How well do first-principles methods describe ScCrO3 (Pnma)?

### Néel temperature
| source | value | notes |
|---|---|---|
| r2SCAN+U | 49 K | calculated |
| experiment | 73 K | by magnetic susceptibility and heat capacity |